sodium hydrogen difluoride in No. 166; PBEsol (remark: doubtful); unit-cell edge length a 3.464 Å; vs experiment: a = 3.474, c = 13.75 Å (diffraction)
WMo₂ intermetallic in No. 139; PBEsol; unit-cell edge length a 3.137 Å; c lattice constant 9.418 Å; theoretical density 13.47 g/cm³; avg. NN distance rNN 2.717 Å